The neutral Mn_Ta defect in Ta3Mn in Pm-3n, no. 223 (supercell of 32 atoms) was studied in PBEsol, where its density of electronic states g(E) within roughly 0.4 eV on either side of the Fermi level equals 1.021 states/eV per atom.
Within r2SCAN, the neutral Pt_i defect in La2Pt3InGa4 in P-4m2, no. 115 (30-atom supercell, referenced to the pure elements) is found to have an energy of formation of 0.6 eV.
Within PBEsol, the (10-10) surface of La4AsTe3 in R-3m (5.1 Å film) is found to have a work function φ of 3.1 eV.
A (0001) film of Ti6Bi2N (about 14 Å thick (on the ordered crystal's own axes), with Sb for the outermost Bi) was studied in PBEsol+DMFT, where its max. long-lived d moment (PM state) equals 0.474 μB, its max. instantaneous d moment equals 1.716 μB and its m*/m_band equals 1.398.
The neutral V_Pd defect (site 2 of 4) in Pd9Cu2Bi in P4/mmm, no. 123 (24-atom supercell, referenced to the pure elements) was studied in PET-OMAD-S (machine-learned potential), where its energy of formation equals 1.4 eV.
Within r2SCAN, ZnMnSiO5 in P-1 (remark: not the ground state) is found to have a length of lattice vector a of 5.117 Å, a length of lattice vector b of 5.300 Å and a c lattice constant of 6.940 Å.
Within PBEsol, Co substituting for Si (site 3 of 4) in SiGe in R3 (1 in 24) is found to have a substitution energy E_sub of 1.4 eV.
The neutral V_Al defect (2-fold site) in SrNi2Al9 in P6/mmm, no. 191 (supercell of 24 atoms) was studied in WC, where its density of electronic states g(E) within roughly 0.4 eV on either side of the Fermi level equals 0.278 states/eV per atom.
Within r2SCAN+D3(BJ)-ATM, the (11-20) surface of MgLaSc2Pd4 in R-3m (11.4 Å film) is found to have a work function φ of 3.6 eV.
Within PBEsol, Sn3SiO8 in Immm, no. 71 is found to have an electron band mass of 0.22 m₀.
A sheet of Ga2TeSe in Pnma (2 layers) was studied in r2SCAN+D3(BJ), where its calculated minimum vertical band gap equals 1.557 eV. In the lab, GaTe0.5Se0.5 (alloy, monoclinic, C2/m) shows a band gap of 1.8 eV (nanostructure, photoluminescence).
Sc2SbTe in R3m, no. 160 was studied in PET-OMat-S (machine-learned potential), where its bulk modulus B equals 62 GPa.
A neutral O interstitial in Ba3Ti2SnO9 in Cmm2 (30-atom cell) was studied in r2SCAN+D3(BJ), where its calculated widest DOS gap near the Fermi level EF equals 2.801 eV and its calculated HOMO-LUMO gap equals 2.801 eV.
a BaCaPt(100) slab in P4/nmm, no. 129 (film thickness 11.8 Å) was studied in r2SCAN+SOC, where its density of electronic states g(E) within roughly 0.2 eV on either side of the Fermi level equals 0.525 states/eV per atom.
Within HSE06, Nb7ReRh8 in C2/m, no. 12 (two solute atoms far from each other) (remark: doubtful: it includes the strain energy of another functional's geometry) is found to have an E(pair) − E(isolated defects) of 0.555 eV.
Within BEEF-vdW, Zn3TaNb2F18 in Immm, no. 71 is found to have a calculated energy band gap of 0.0 eV.
A neutral Cu vacancy (4-fold site) in CsCuBr3 in I4/mmm (30-atom cell) was studied in r2SCAN, where its average outward movement of the atoms coordinating the defect site equals 0.443 Å and its maximum host-atom displacement Δr_max equals 0.443 Å.
Within r2SCAN, a neutral vanadium interstitial in BeV2O6 in C2, no. 5 (36-atom supercell, referenced to the pure elements) is found to have an energy of formation of -3.1 eV.
W6PtAl in Pm-3, no. 200 was studied in r2SCAN+rVV10, where its density of electronic states g(E) within roughly 0.4 eV on either side of the Fermi level equals 0.470 states/eV per atom.
Within HSE06, FeCoPd4Ni5 in Cm, no. 8 is found to have a maximum atom-resolved spin moment of 3.598 μB.
Within TASK, the Mn_Zn defect in kesterite copper zinc germanium sulfide (1/5 substitution) is found to have a total spin magnetic moment of the cell of 5.003 μB and a maximum atom-resolved spin moment of 4.436 μB.
Within r2SCAN, a MgHg2SSe2(100) slab in Cmc2_1, no. 36 (film thickness 12.7 Å) is found to have a calculated minimum vertical band gap of 1.546 eV.
The (001) surface of NaReF6 in Fm-3m (8.4 Å film) was studied in r2SCAN, where its spin polarization near the Fermi level equals 100 % and its maximum atom-resolved spin moment equals 1.093 μB.
Within LAK, Zr3Cu4Ge2 in P31m, no. 157 is found to have a density of electronic states g(E) within roughly 0.4 eV on either side of the Fermi level of 0.345 states/eV per atom.
The neutral Rh_i defect in YRhPtSi2 in I-4m2, no. 119 (supercell of 25 atoms) was studied in r2SCAN+SOC, where its density of electronic states g(E) within roughly 0.4 eV on either side of the Fermi level equals 0.444 states/eV per atom.
The (10-10) surface of Hf3PtAl3Ge2 in P-62m (17.6 Å film) was studied in r2SCAN, where its surface energy per unit area equals 1.4 J m-2.
Within r2SCAN, the P_Ge defect in CaMgGe in P4/nmm, no. 129 (1/8 substitution) is found to have a maximum atom-resolved spin moment of 0.057 μB.
Within PBEsol+DMFT, the Cl_S defect (site 2 of 3) in WVS3Se in Imm2, no. 44 (1/12 substitution) is found to have a max. long-lived d moment (PM state) of 0.547 μB and a max. instantaneous d moment of 1.875 μB.
an In3PAs2(100) slab in Imm2, no. 44 (film thickness 4.3 Å) was studied in vdW-DF-C09, where its electron affinity equals 3.5 eV.
The Ag_Y defect in thortveitite-type yttrium disilicate (25% Ag substitution) was studied in r2SCAN+D3(BJ)-ATM, where its calculated widest DOS gap near the Fermi level EF equals 3.769 eV and its calculated HOMO-LUMO gap equals 0.382 eV.
a BaSrTe2(110) slab in P4/mmm, no. 123 (film thickness 10.2 Å) was studied in HSE06, where its mean nearest-neighbour (NN) spacing equals 3.375 Å, its film thickness measured between the outermost atomic centers equals 7.067 Å and its shortest interatomic distance d_min equals 3.261 Å.
Within HSEsol, InGaSe2Te2 in P1 (remark: doubtful) is found to have a harmonic mean of the directional hole effective masses of 0.402 m₀.